InS, sheet
functional: HSE06@PBE
electron affinity (EA): 4.12 eV

HfN6Ti2V3 (C2/m), -1% axial strain in the [001] direction
functional: PBEsol
mean atomic volume: 9.2 Å3/atom

HfSSe3Sn (P3m1)
functional: PBE+D3(BJ)
calculated E_g^dir: 0.942 eV

Si8TaTi2V (C222)
functional: r2SCAN
D_calc: 5.571 g cm⁻³
mean nearest-neighbour (NN) spacing: 2.503 angstrom
unit cell dimension a: 8.195 angstrom
unit-cell parameter b: 8.493 angstrom
c-axis lattice parameter: 4.731 angstrom
mean Ta-site bond distance (CN = 10): 2.689 angstrom

AsB (P6_3/mmc), biaxially strained by -1.5% in the (0001) plane
functional: GFN1-xTB (tight binding)
calculated band-gap energy: 0.00 eV
experiment: unstrained AsB (cubic, F-43m): band gap = 1.81 eV

BeCd5S3Se3 (P3m1)
functional: PBEsol
elastic modulus C13: 43.16 GPa
elastic modulus C33: 107.6 GPa
elastic modulus C44: 15.24 GPa
Poisson's ratio (Hill): 0.365
polycrystalline longitudinal sound velocity: 4.007 km/s
transverse acoustic velocity v_T in polycrystalline form: 1.850 km/s

Mo2NbSe8W (P3m1), under 4 GPa pressure
functional: GFN1-xTB (tight binding)
D(E) averaged from about 0.4 eV below to about 0.4 eV above E_F: 0.289 states/eV per atom

InAl3O6 (R-3), on the lattice of GaAl3O6
functional: r2SCAN
total (electronic + ionic) dielectric constant: 8.7

N2NbTa (Imm2)
functional: PBE
D_calc: 11.49 g cm⁻³
mean nearest-neighbour (NN) spacing: 2.223 angstrom
unit cell dimension a: 2.910 angstrom
unit-cell parameter b: 2.911 angstrom
c-axis lattice parameter: 10.30 angstrom
mean N-site bond distance (CN = 6): 2.237 angstrom

ScNbNi2 (Pm)
functional: r2SCAN
calculated band-gap energy: 0.00 eV

C (Fd-3m)
functional: CHGNet 0.3.0 (machine-learned potential)
remark: doubtful: it includes the strain energy of another functional's geometry
E − E(P63/mmc): 96.22 meV per atom

Al2InO6Sc (I-42m)
functional: HSE06
calculated band-gap energy: 3.18 eV

SiO2 (C2)
functional: PBEsol
remark: without LO-TO splitting
highest optical phonon frequency at Γ: 1181 cm-1
experiment: SiO2 (P42/mnm): highest zone-centre phonon = 966.2 cm⁻¹ (Raman)

LuGa2AlO6 (Cm), -1.5% biaxial strain in the (001) plane
functional: HSE06@PBE
calculated band-gap energy: 4.69 eV

ferberite (FeO4W), -1% axial strain in the [001] direction
functional: PBEsol
total magnetic moment per atom: 0.67 Bohr magnetons per atom

CoNiSeTe, 2D sheet
functional: PW91
total magnetic moment per atom: 0.49 Bohr magnetons per atom

Al2Co3Cu3 (R-3m), at the lattice parameters of Ru3Cu3Al2
functional: PBE
total magnetic moment per atom: 0.56 Bohr magnetons per atom

AlBi2O6Ti (P4/mmm)
functional: MACE-MPA-0 (machine-learned potential)
formation enthalpy: -2.13 eV per atom

Al3AsPSb (Cm)
functional: GW (G0W0 from PBE)
calculated band-gap energy: 1.48 eV

Ge3N8Si3 (R3), biaxially strained by +1% in the (10-10) plane
functional: PBEsol
remark: doubtful
m_h* (harmonic average over directions): 1.281 m0
energy difference ΔE with respect to the unstrained lattice: 2.799 meV per atom

Mn3Co2Ni (Cmmm)
functional: PET-OMat-S (machine-learned potential)
mean atomic volume: 11.9 Å3/atom

AsNa6PS4Se4 (P1), +1% equibiaxial strain in (001), other strain components zero
functional: HSE06@PBE
calculated band-gap energy: 2.01 eV

GaO3Sc (Cm), at the lattice parameters of InGaO3
functional: r2SCAN
calculated band-gap energy: 3.41 eV

rock-salt CHf, biaxially strained by -1.6% in the (001) plane
functional: PBE
remark: without LO-TO splitting
highest optical phonon frequency at Γ: 473 cm-1

Sc2Te3, 2D sheet
functional: LDA
calculated E_g^dir: 0.952 eV

AlLa2LuO6 (P-6m2)
functional: mBJ
remark: doubtful
m_h* (harmonic average over directions): 2.748 m0

InGa2As3 (Imm2)
functional: PBEsol
longest As–neighbour distance in the first coordination sphere: 2.632 angstrom

Mo4S4Se3Te (P3m1), biaxially strained by +2.25% in the (0001) plane
functional: GFN1-xTB (tight binding)
remark: doubtful: it relaxed to a cell whose proportions differ from the given one's by over 8%
calculated band-gap energy: 0.00 eV

Cd3SSe2 (R3), biaxially strained by +2% in the (0001) plane
functional: Stillinger-Weber (force field)
mean atomic volume: 27.5 Å3/atom

Cd3SeTe2 (Imm2)
functional: HSE06
calculated E_g^dir: 1.440 eV

AgCu2Pt (P2/m), biaxially strained by +1% in the (001) plane
functional: PBEsol
calculated band-gap energy: 0.00 eV

Au2VCS (P-6m2)
functional: r2SCAN
calculated band-gap energy: 0.00 eV